When MgPdAl (P-62m) is calculated with r2SCAN meta-GGA, the mean atomic volume is 16 Å³ per atom.
We ran r2SCAN meta-GGA on CuSbF6 (R-3) and found that its formation energy per atom is -2.2 eV atom⁻¹.
We ran r2SCAN+rVV10 on CdSbS3 (P-1) (remark: without LO-TO splitting) and found that its highest Γ-point phonon frequency is 479 1/cm.
We ran r2SCAN, from the optical spectrum on beta-MoB2 and found that its intraband plasma frequency is 6.28 eV.
When LiAuAs2I8 (P1) is calculated with r2SCAN meta-GGA, the mass density is 4.80 g/cm3, the E_compound − E_competing phases is 26 meV/atom and the cohesive energy is 2.09 eV atom⁻¹.
We ran r2SCAN meta-GGA on Mo3Re (Fm-3m) and found that its transport spin polarisation Pt (negative for minority spin) is 0.0 %.
We ran r2SCAN+rVV10 on Na2WO4 (C2/c) and found that its mean atomic volume is 13 Å³ per atom. When Na2WO4 (Fd-3m) is measured, the volume is 13.59 Å³/atom (298 K, diffraction).
We ran r2SCAN+rVV10 on scheelite-type PbMoO4 and found that its formation energy per atom is -2.0 eV atom⁻¹. Experiment gives PbMoO4 (I41/a) a formation enthalpy of -1051.9 kJ/mol (wulfenite, 298.15 K).
When In2Sn3Te4 (P-3m1) is calculated with r2SCAN meta-GGA, the mass density is 6.30 g/cm3, the E_compound − E_competing phases is 59 meV/atom, the cohesive energy is 2.90 eV atom⁻¹ and the density of states at the Fermi energy is 0.04 per eV per atom.
We ran r2SCAN+rVV10 on Y6C3I7 (Cm) and found that its mean atomic volume is 28 Å³ per atom.
We ran r2SCAN meta-GGA on Ba2HfSi2O8 (P4bm) and found that its formation energy per atom is -3.3 eV atom⁻¹.
When WMoSe2S2 (P-6m2) is calculated with HSE06+D3, the formation energy per atom is -0.8 eV atom⁻¹.
When Hg3(SO4)S2 (R3m) is calculated with rev-vdW-DF2, the mass density is 5.31 g/cm3 and the E_compound − E_competing phases is 23 meV/atom.
When SrB2O4 (R-3) is calculated with r2SCAN+rVV10, the mean atomic volume is 13 Å³ per atom. Measurements on SrB2O4 (Pbcn) find a volume of 12.26 Å³/atom (293 K, diffraction).
When CsTi4Cu2Bi2 (P4/mmm) is calculated with r2SCAN meta-GGA, the maximum local moment m_max is 0.95 μB, the saturation magnetisation μ_0M_s is 0.00 T, the magnitude of the spin polarization at the Fermi level is 0.0 % and the energy of the lowest non-ferromagnetic order relative to the ferromagnetic state is -2 meV per magnetic atom.
We ran r2SCAN+rVV10 on Mg(SCN)2 (C2/m) and found that its mean atomic volume is 17 Å³ per atom.
When BaS2 (C2/c) (temperature: 300) is calculated with DFT (PBEsol), the lattice thermal conductivity along the most conductive direction at 300 K from the Boltzmann transport equation with PBEsol is 2.69 W/(m·K), the directionally averaged isotopically pure lattice thermal conductivity κ_lat at 300 K from the Boltzmann transport equation with the PBEsol functional is 2.46 W/(m·K), the PBEsol-BTE ratio of four-phonon to total scattering for heat-transporting modes at T = 300 K is 12 % and the phonon mean free path at 50% cumulative lattice thermal conductivity at 300 K (BTE, PBEsol) is 18.8 nm.
When AgCrSe2 (R3m) is calculated with r2SCAN+rVV10, the mass density is 6.33 g/cm3, the E_compound − E_competing phases is 1 meV/atom and the cohesive energy is 3.65 eV atom⁻¹.
We ran isotropic Eliashberg theory in r2SCAN on CaRu2P2 (I4/mmm) and found that its isotropic Migdal–Eliashberg critical temperature is 0.0 K.
We ran HSE06 hybrid DFT on SrHgS2 (C2/m) and found that its formation energy per atom is -1.3 eV atom⁻¹.
We ran r2SCAN+rVV10 on argyrodite Li6O(PO4)Cl and found that its mean atomic volume is 11 Å³ per atom.
When BaEuSiO4 (Pnma) is calculated with r2SCAN meta-GGA, the calculated direct band gap is 1.07 eV.
We ran r2SCAN+rVV10 on AgBi2Se3Cl (P21/m) and found that its formation energy per atom is -0.5 eV atom⁻¹.
When Li2RuSi3 (R3m) is calculated with r2SCAN meta-GGA, the highest Γ-point phonon frequency without LO–TO splitting is 532 1/cm, the wavenumber of the softest optical phonon is 164 1/cm and the root-mean-square vibrational frequency is 331 1/cm.